First-principles data

At the MACE-MPA-0 (machine-learned potential) level, a neutral As-on-Se antisite in Tl3AsSe3 (R3m) (28-atom cell, from the pure elements) shows a ΔEf of 1.2 eV. At the DFT (PBE) level, the (001) surface of rock-salt ScSe (Fm-3m) (13.5 Å film) (remark: doubtful: it includes the strain energy of another functional's geometry) shows a surface energy γ of 0.2 J/m2. According to PBE+D3(BJ), the (11-20) face of rhombohedral Cs2O (R-3m) (6.4 Å thin film) (remark: doubtful: it includes the strain energy of another functional's geometry) has a surface energy γ of 0.3 J/m2. At the r2SCAN meta-GGA level, the (11-20) surface of CaCdGeP2 (P63mc) (7.9 Å film) shows an ionisation energy of 4.7 eV. According to DFT (PBEsol), MoAs (P63/mmc) has an a of 3.312 angstrom and a cell length c of 13.34 angstrom. At the DFT (PBE) level, chalcopyrite-type LiPN2 shows an a of 4.555 angstrom, a cell length c of 7.305 angstrom, a mass density of 2.889 g/cm^3, a mean NN distance of 1.762 angstrom and a min. internuclear distance of 1.649 angstrom. When it is measured, a = 4.566, c = 7.145 Å (tetragonal). At the DFT (PBE) level, tetragonal Be3ZnO4 (I-42m) (with +0.5% equibiaxial strain applied parallel to (001)) shows a calculated largest energy gap near the Fermi level of 4.439 eV and a calculated energy of the lowest unoccupied state relative to the highest occupied state of 4.439 eV. According to MACE-MPA-0 (machine-learned potential), Te substituting for Se (site 1 of 3) in Pt2SSe3 (P3m1) (1 in 12) (remark: doubtful: it includes the strain energy of another functional's geometry) has a substitution energy E_sub of 0.1 eV. According to r2SCAN meta-GGA, the (100) surface of MnSeO3 (Pnma) (12.0 Å film) (remark: not the ground state) has an electron affinity (EA) of 3.8 eV. According to r2SCAN+rVV10, the (11-20) face of rhombohedral NiAl3 (R-3m) (7.2 Å thin film) has a work function Φ of 4.4 eV. According to rev-vdW-DF2, the (1 0 0) face of monoclinic WCrSi4 (C2/m) (15.3 Å thin film) (remark: doubtful) has a work function Φ of 4.5 eV. At the revTPSS level, a neutral Y interstitial in YB6 (Pm-3m) (28-atom cell, Y-rich) (remark: doubtful: it includes the strain energy of another functional's geometry) shows a ΔEf of 4.3 eV. According to DFT (PBEsol), monoclinic Cr2TiS4 (C2/m) has an a of 12.56 angstrom, a lattice parameter b of 3.375 angstrom, a cell length c of 5.983 angstrom, a mass density of 4.161 g/cm^3, a mean NN distance of 2.358 angstrom and a cell angle beta (conventional cell) of 118.1 deg. According to r2SCAN+rVV10, a sheet of monoclinic Bi3SbTe6 (Cm) (2-layer) (remark: doubtful) has an electron affinity (EA) of 4.4 eV. At the DFT (PBEsol) level, the (1 1 0) face of tetragonal NbN (I41md) (7.2 Å thin film) shows an ionisation energy of 2.9 eV. At the PET-OMat-S+D3(BJ) (machine-learned potential) level, Ga substituting for Si in SiC (Imm2) (under -3% of biaxial strain in the (110) plane, 1 in 16) shows a substitution energy E_sub of 2.7 eV. At the DFT (PBEsol) level, tetragonal ordered Sn0.25Si0.25Ge0.5 (P-4m2) shows a density of states within about 0.4 eV of the Fermi energy of 0.066 states/eV per atom. At the DFT (PBE) level, the (110) surface of Ta2O5 (Cmmm) (3.7 Å film) shows a calculated Eg^dir of 2.889 eV. When bulk Ta2O5 (Amm2) is measured, the band gap is 4.0 eV (powder, diffuse reflectance). At the DFT (PBE) level, hexagonal TaW2C3 (P-6m2) shows a calculated electronic band gap of 0.0 eV. According to r2SCAN meta-GGA, NiCuO4 (Imma) (remark: doubtful) has a density of states within about 0.4 eV of the Fermi energy of 0.349 states/eV per atom and a spin polarization near the Fermi level of 79.81 %. At the DFT (PBE) level, the (1 1 0) face of tetragonal Nb5CN4 (I4/m) (19.7 Å thin film) shows a work function Φ of 3.3 eV. According to r2SCAN meta-GGA, neutral platinum on the iron site (Pt(Fe)) in tetragonal FePt2Ni (P4/mmm) (32-atom host supercell, chemical potentials taken from the elemental phases) (remark: doubtful: it includes the strain energy of another functional's geometry) has a ΔEf of 1.1 eV. At the PET-OMAD-S+D3(BJ) (machine-learned potential) level, monoclinic SnPt2S6 (C2/m) (remark: doubtful: it relaxed to a cell whose proportions differ from the given one's by over 8%) shows a formation energy per atom of -0.5 eV per atom. According to optB88-vdW, tetragonal SnPbGe2Se4 (P4/mmm) (remark: doubtful: the cell and its end members may not have kept one structure) has an energy of mixing ΔE_mix (reference states: SnPb3Se4 and SnGe3Se4, both in space group Pm-3m) of 30.68 meV/atom.